At the PBE+D3(BJ) level, hexagonal NbMoS4 (P-6m2, No. 187) (+1.2% equibiaxial strain in (0001)) (remark: without LO-TO splitting) shows a highest-frequency Γ mode without LO–TO splitting of 437 cm^-1.

Experimentally, unstrained Ti2ThO6 (brannerite (monoclinic), C2/m) has a highest zone-centre phonon of 765 cm⁻¹ (ceramic, Raman spectroscopy). At the DFT (r2SCAN) level, monoclinic Ti2ThO6 (C2/c, No. 15) ([010] axis strained uniaxially by +1%) (remark: without LO-TO splitting) shows a highest-frequency Γ mode without LO–TO splitting of 733 cm^-1.

According to DFT (LDA), cubic AlFe2V (Fm-3m, No. 225) ([001] axis strained uniaxially by -4.5%) (remark: without LO-TO splitting) has a highest-frequency Γ mode without LO–TO splitting of 441 cm^-1.

According to DFT (PBEsol), tetragonal Ti2CO2 (I-4m2, No. 119) (uniaxial strain ∥ [100]: +3%, transverse dimensions constant) (remark: without LO-TO splitting) has a highest-frequency Γ mode without LO–TO splitting of 708 cm^-1.